Computed values

With GGA-PBEsol, we obtain for NaBiS2 (Cm) a computed E_g of 1.01 eV. In the lab, NaBiS2 (alloy, Fm-3m) shows a band gap of 1.4 eV (nanostructure, optical absorption). Calculations on rhombohedral Cd₃ZnS₄ (cadmium zinc sulfide) (R3̄m) (pressurized to 4 GPa) with GGA-PBEsol (remark: doubtful: the gap is so narrow that the bands may be crossed or inverted) yield a computed E_g of 0.04 eV. Calculations on tetrabasic lead sulfate (Pb₅SO₈) (+2% isotropic strain within the (001) plane) with HSE yield a computed E_g of 3.36 eV. Calculations on monoclinic Nb1 Pt1 Se1 Sn2 Te7 (Pm) (uniaxial strain ε = -1.5% along [001]) with r²SCAN yield a computed E_g of 0.00 eV.